Computed values

BLYP run on LaYAl₂O₆ (space group R3̄), SL with (m, n) = (2, 2) finished: mean electron mass = 3.04 m_e
PBEsol+D3(BJ) run on Al₂TeSe, isolated sheet (remark: doubtful: it includes the strain energy of another functional's geometry) finished: energy of formation = -0.29 eV/atom
PET-OMAD-S (machine-learned potential) run on PbSiGe₂ (space group R3m) finished: energy of formation = 0.23 eV/atom
BLYP run on RbNbO₃ (space group P4mm) finished: calculated band gap = 1.66 eV
WC run on TaSb₂ (space group C2/m) finished: energy of formation = -0.13 eV/atom
DFT (r2SCAN) run on NaTaO₃ (space group Amm2) finished: volume = 12.3 Å³/atom; vs expt.: NaTaO3 (Pnma): volume = 11.74 Å³/atom (diffraction)
PBE+D3(BJ) run on TaS₂, isolated sheet, 180°-twisted bilayer, S-on-Ta stacking finished: density of states within about 0.2 eV of the Fermi level = 0.745 states/eV per atom, binding energy of the two layers = 0.507 J/m²
DFT (PBEsol) run on HfZrTi₂Si₄ (space group Pm), SL with (m, n) = (1, 1) finished: calculated band gap = 0.00 eV
GW (G0W0@PBEsol) run on InScN₂ (space group P3m1) finished: calculated band gap = 2.25 eV
SevenNet-l3i5+D3(BJ) (machine-learned potential) run on HfZrSn₂S₆Se₂ (space group P3m1), SL with (m, n) = (2, 2) finished: volume = 22.9 Å³/atom
MEAM (force field) run on MnFeCoNi₂ (space group Pm), SL with (m, n) = (1, 1) finished: shear modulus (Hill average) = 68.00 GPa, Young's modulus (Hill average) = 181.1 GPa, Poisson's ratio (Hill average) = 0.332, longitudinal speed of sound in a polycrystal = 5.694 km/s, transverse speed of sound in a polycrystal = 2.857 km/s, elastic Debye temperature = 423.3 K
DFT (PBEsol) run on fcc Ca finished: volume = 40.6 Å³/atom; vs expt.: volume = 43.93 Å³/atom (298 K, diffraction)
DFT (PBEsol) run on InGaPBi (space group P3m1) finished: density = 6.264 g/cm³, mean distance to the nearest neighbour = 2.580 Å, lattice constant a = 4.225 Å, lattice constant c = 7.279 Å, mean distance from Bi to its 4 nearest neighbours = 2.807 Å
DFT (PBE) run on ZrTiTa₂Si₃Ge (space group Pm), SL with (m, n) = (1, 1) finished: density = 8.205 g/cm³, mean distance to the nearest neighbour = 2.618 Å, lattice constant a = 4.784 Å, lattice constant b = 3.613 Å, lattice constant c = 7.709 Å, β of the conventional cell = 92.16 °
DFT (LDA) run on WS₂, isolated sheet, 2L, parallel orientation, S eclipsing S finished: calculated smallest direct gap = 1.978 eV
DFT (r2SCAN) run on NbMoTiVSi₄ (space group Pmm2), SL with (m, n) = (2, 2) finished: density of states within about 0.4 eV of the Fermi level = 0.520 states/eV per atom